AlPd6Mo (space group P4/mmm), substitutional tungsten on the molybdenum site (W_{Mo}), 1 out of 4 | r²SCAN | density of states within about 0.4 eV of the Fermi energy 0.499 states/eV per atom | electron spin polarization in an energy window around EF 37.23 % | total spin magnetic moment of the cell 4.572 μB | largest local spin magnetic moment μ_spin 1.268 μB
MoTa2Si2C5 (space group P3m1) | HSE | density of states within about 0.4 eV of the Fermi energy 0.324 states/eV per atom
Sr2Cu3NiAs4 (space group P-4m2) | GGA-PBEsol | density of states within about 0.4 eV of the Fermi energy 0.406 states/eV per atom
Al8Rh2NiCoIr2 (space group Imm2) | r²SCAN | density of states within about 0.4 eV of the Fermi energy 0.383 states/eV per atom | ΔE_mix vs. Amm2 IrCoRhAl4 and Amm2 IrNiRhAl4 0.457 meV atom⁻¹
Cd2OS (space group Cmc2_1) | GGA-PBEsol | density of states within about 0.4 eV of the Fermi energy 0.087 states/eV per atom
Cu2Ag3La2 (space group C2/m) | N12 | density of states within about 0.4 eV of the Fermi energy 0.703 states/eV per atom
L12 TaCo3 (space group Pm-3m) | r²SCAN+SOC | density of states within about 0.4 eV of the Fermi energy 0.811 states/eV per atom
GaZn4Y (space group Cmmm) | r²SCAN | density of states within about 0.4 eV of the Fermi energy 0.269 states/eV per atom
TiZrGeSi3 (space group C222_1), neutral zirconium monovacancy (V_{Zr}), 36-atom supercell | HSE | density of states within about 0.4 eV of the Fermi energy 0.337 states/eV per atom
Cu2USi2 (space group P4/nmm) | GGA-PBEsol | density of states within about 0.4 eV of the Fermi energy 1.341 states/eV per atom | electron spin polarization in an energy window around EF 71.27 % | largest local spin magnetic moment μ_spin 1.883 μB; vs experiment: Cu2USi2 (I4/mmm): ordered moment 2 μB (for U, neutron powder diffraction)
phi-AgIn2 (space group I4/mcm) | vdW-DF2 | density of states within about 0.4 eV of the Fermi energy 0.403 states/eV per atom
Ni6Sc5Mg (space group Immm) | optPBE-vdW | density of states within about 0.4 eV of the Fermi energy 0.657 states/eV per atom
Ti6Rh7Al16 (space group Fm-3m), Cd substituting for Al (9-fold site), 1 in 16 | LAK | density of states within about 0.4 eV of the Fermi energy 0.566 states/eV per atom
In3Ag8Sr3 (space group C2/m), neutral indium monovacancy (V_{In}) (next to 4 Ag and 4 In), 28-atom supercell | LDA | density of states within about 0.4 eV of the Fermi energy 0.441 states/eV per atom
AgPtSr4 (space group P4/mmm), substitutional mercury on the silver site (Hg_{Ag}), 1 out of 4 | GGA-PBEsol | density of states within about 0.4 eV of the Fermi energy 0.698 states/eV per atom
Ga2V2Nb (space group C2/m), neutral vanadium monovacancy (v_{V}), 30-atom supercell | HSE | density of states within about 0.4 eV of the Fermi energy 0.449 states/eV per atom
ScNiGa5 (space group P4/mmm), neutral Ni vacancy, 28-atom cell | r²SCAN | density of states within about 0.4 eV of the Fermi energy 0.337 states/eV per atom
PdF3 (space group P321), substitutional gold on the palladium site (Au_{Pd}) (site 1 of 2), 1 out of 9 | GGA-PBEsol | density of states within about 0.4 eV of the Fermi energy 0.390 states/eV per atom
D022 Al3V, substitutional cobalt on the vanadium site (Co_{V}), 1 out of 9 | MS-PBEl | density of states within about 0.4 eV of the Fermi energy 0.285 states/eV per atom
Pd3PtSr2 (space group R-3m), substitutional gallium on the platinum site (Ga_{Pt}), 1 out of 4 | r²SCAN | density of states within about 0.4 eV of the Fermi energy 0.421 states/eV per atom
inverse perovskite InSc3N | MS-B86bl | density of states within about 0.4 eV of the Fermi energy 0.465 states/eV per atom
IrTi2Ge2 (space group C2/m), substitutional antimony on the germanium site (Sb_{Ge}) (4-fold site), 1 out of 12 | r²SCAN+D3(BJ)-ATM | density of states within about 0.4 eV of the Fermi energy 0.585 states/eV per atom
Y8MgS4 (space group C2/m), neutral magnesium-on-yttrium antisite defect (Mg_{Y}) (site 1 of 2), 26-atom supercell | r²SCAN+D3(BJ) | density of states within about 0.4 eV of the Fermi energy 0.678 states/eV per atom
Pd3Mn (space group P6_3/mmc), neutral interstitial oxygen atom (O_{i}), 24-atom supercell | GGA-PBEsol | density of states within about 0.4 eV of the Fermi energy 0.955 states/eV per atom | electron spin polarization in an energy window around EF 16.94 % | total spin magnetic moment of the cell 26.46 μB | largest local spin magnetic moment μ_spin 3.893 μB
La2Rh3Ge (space group P63/mmc) | HSEsol | density of states within about 0.4 eV of the Fermi energy 0.501 states/eV per atom
Pt3Mg2Si (space group R-3m), neutral magnesium monovacancy (V_{Mg}), 24-atom supercell | GGA-PBEsol | density of states within about 0.4 eV of the Fermi energy 0.277 states/eV per atom
Mo3Nb2Ta (space group P4/mmm), substitutional vanadium on the niobium site, 1 out of 8 | r²SCAN | density of states within about 0.4 eV of the Fermi energy 0.728 states/eV per atom
PtCu3 (space group Pm-3m) | BEEF-vdW | density of states within about 0.4 eV of the Fermi energy 0.467 states/eV per atom
Zn2PdPt5 (space group Pbam), substitutional cadmium on the zinc site (Cd_{Zn}), 1 out of 8 | r²SCAN | density of states within about 0.4 eV of the Fermi energy 0.770 states/eV per atom
Sc4Au3Sn (space group R-3m) | HSEsol | density of states within about 0.4 eV of the Fermi energy 0.444 states/eV per atom
Al8Mo3 (space group C2/m), substitutional tungsten on the molybdenum site (W_{Mo}) (11-fold site), 1 out of 9 | BLYP (remark: doubtful: the average over energy may be far from the value at the Fermi level itself, and can even change the other way) | density of states within about 0.4 eV of the Fermi energy 0.191 states/eV per atom
Al4Ni2IrRu (space group R-3m), substitutional platinum on the iridium site (Pt_{Ir}), 1 out of 4 | r²SCAN | density of states within about 0.4 eV of the Fermi energy 0.468 states/eV per atom